Formula  Symmetry  Case  Method  Remark  Result  measured
TiGaCl6  -  sheet  hybrid DFT (HSE06)  -  calculated electronic gap between occupied and empty levels 2.202 eV; highest spin magnetic moment among all atomic sites 0.902 μB  -
baddeleyite-type TiO2  P21/c  (010) surface, 7.3 Å film  DFT (PBEsol)  -  EA 3.82 eV  TiO2 (rutile, P42/mnm): electron affinity = 3.9 eV (approximate)
Th2S3-type Ti2O3  Pnma  -  DFT (PBE)  -  ΔE_f -2.84 eV atom⁻¹  Ti2O3 (R-3c): formation enthalpy = -1570 kJ/mol, or -3.25 eV/atom (298 K)
TiSi2O6  C222  neutral Si monovacancy, 36-atom cell, from the pure elements  DFT-LDA  -  E_form 13.19 eV  -
ordered In0.5Al1.5O3  R3  -  DFT (PBE)  -  lattice constant a 5.005 angstrom; unit cell dimension c 13.46 angstrom; mass per unit volume 4.978 g/cm3; average distance from each atom to its closest neighbor 1.911 angstrom; mean Al–neighbor distance (6 nearest neighbors) 1.953 angstrom  -
TiSnSe4  P2/m  freestanding sheet, 1 layer  r2SCAN+SOC  -  work function 5.87 eV  -
chalcopyrite AgInTe2(1 1 0) surface  -  4.5 Å film  HSE06@PBE  -  ionization potential (IP) 5.93 eV  -
Li2GaAlO4(0 1 0) surface  C2/m  5.7 Å film  PBE+D3(BJ)  -  calculated min. direct gap 3.087 eV  -
ordered TiBr1.5Cl2.5  P1  -  PBE+D3(BJ)  doubtful  hole effective mass (harmonic mean over directions) 3.418 m_e  -
MgZnSn2O6  R3  -  DFT-LDA  doubtful: it includes the strain energy of another functional's geometry  alloy formation enthalpy from the R-3 parent compounds ZnSnO3 and MgSnO3 -1.438 meV atom⁻¹  -
Ta2TiMoC2  P3m1  Nb substituting for Ti, 1 in 4  DFT (PBEsol)  -  D(E) averaged from about 0.4 eV below to about 0.4 eV above E_F 0.470 states/eV per atom  -
HfZr3O8  I-42m  neutral O vacancy (next to 1 Hf and 1 Zr), 24-atom cell, from the pure elements  MACE-MPA-0 (machine-learned potential)  -  E_form 5.85 eV  -
InAl4Sb5  Cm  Sn substituting for Al (site 3 of 4), 1 in 12  DFT (r2SCAN)  doubtful: it includes the strain energy of another functional's geometry  substitution energy E_sub 1.23 eV  -
ZrSSe  C2/m  N substituting for S, 8.33% N  PBE+D3(BJ)  -  lattice constant a 13.28 angstrom; unit-cell parameter b 3.668 angstrom; unit cell dimension c 6.369 angstrom; mean dopant-site bond length (CN = 3) 2.054 angstrom; relative change in mean atomic volume -1.317 %  -
ZrTiNbN3(0 1 0) surface  Imm2  8.8 Å film  SevenNet-0 (machine-learned potential)  -  surface energy 0.99 J m-2  -
ZrGeHf4O12  I222  -  DFT (r2SCAN)  -  ΔE_f -3.21 eV atom⁻¹  -
TiPdSi2  Pmn21  (100) surface, 7.8 Å film  r2SCAN+rVV10  -  D(E) averaged from about 0.2 eV below to about 0.2 eV above E_F 0.409 states/eV per atom  -
In3NPAs(11-20) surface  P3m1  4.0 Å film  DFT (r2SCAN)  -  calculated min. direct gap 1.877 eV  -
SiO2  Cc  -  PBE0@PBE  -  calculated min. direct gap 8.146 eV  SiO2 (P42/mnm): optical gap = 8.75 eV (single crystal, 290 K, optical absorption threshold)
ordered CoGe0.5Si0.5(0 0 1) surface  P21  13.7 Å film  DFT (PBEsol)  doubtful: it includes the strain energy of another functional's geometry  surface energy 2.23 J m-2  -
WS2  -  sheet  DFT (PBE)  -  EA 3.75 eV  -
Mg2GeSiN4  Pc  neutral Ge on the Mg site (site 2 of 2), 32-atom cell, from the pure elements  DFT (PBE)  doubtful: it includes the strain energy of another functional's geometry  E_form 4.28 eV  -
BiSb3Se3Te3  -  neutral Se on the Sb site (next to 3 Se) in a sheet, 20-atom cell, from the pure elements  PET-OMat-S (machine-learned potential)  -  E_form 1.06 eV  -
PtCoO2  R-3m  Cu substituting for Co, 14.3% Cu  DFT (PBEsol)  doubtful  D(E) averaged from about 0.4 eV below to about 0.4 eV above E_F 0.373 states/eV per atom; total spin magnetic moment of the cell 1.674 μB; highest spin magnetic moment among all atomic sites 0.642 μB  -
Ga7P4Sb3  R3  -  DFT (PBEsol)  -  electron effective mass m* 0.04 m_e  -
Ti5NbN6  P-3m1  -  DFT (PBEsol)  -  ΔE_f -1.84 eV atom⁻¹  -
rutile GeO2(1 0 1) surface  -  4.8 Å film  DFT (PBE)  -  EA 5.45 eV  -
Sn2Ge2SSe3  R3m  neutral Sn on the S site, 32-atom cell  DFT (PBE)  -  average outward displacement of the defect's nearest neighbors 0.028 angstrom; largest atomic shift in the host crystal 0.192 angstrom  -
InGaO3  R3c  -  DFT (PBEsol)  -  volume 11.0 Å³ per atom  InGaO3 (P63/mmc): volume = 11.42 Å³/atom (diffraction)
W2MoS5Se  Cm  freestanding sheet, 2 layers  r2SCAN+D3(BJ)  doubtful  ionization potential (IP) 5.68 eV  -
ferroelectric orthorhombic ZrO2  -  -  DFT (PBEsol)  doubtful: it includes the strain energy of another functional's geometry  ΔE_f -3.55 eV atom⁻¹  ZrO2 (P21/c): formation enthalpy = -1101 kJ/mol (at 298.15 K)
cubic PdSe2(1 0 0) surface  -  9.3 Å film  DFT (PBE)  -  work function 4.85 eV  PdSe2 (puckered pentagonal layered, Pbca): work function = 4.88 eV (film, 20 layers, Kelvin probe force microscopy)